## calcium magnesium aluminum nitride CaMg2Al2N4 in No. 8
DFT (r2SCAN) results
splitting of the top two valence bands: 0.35 eV

## sodium copper ruthenium oxide NaCu3Ru4O12 in No. 204
r2SCAN+U results
V/N: 10 Å^3/atom
experiment: volume = 10.16 Å³/atom (diffraction)

## ScNi4Ir intermetallic in No. 216
DFT (r2SCAN) results
remark: metallic, and in good metals electrons carry most of the heat
K/G: 2.07
longitudinal elastic wave velocity (vl): 5.65 km/s
transverse speed of sound: 3.06 km/s
mean sound velocity vm: 3.41 km/s
characteristic Debye temperature Θ: 439 K
minimal lattice thermal conductivity (k_min): 1.2 W/(m K)

## potassium lead oxide K2PbO2 in No. 2
r2SCAN with spin–orbit coupling results
magnitude of the valence-band spin splitting: 0.00 meV
valence-band spin-splitting coefficient α: 0.00 eV Å
conduction-band spin splitting Δc: 0.00 meV
conduction band spin splitting parameter αc: 0.00 eV Å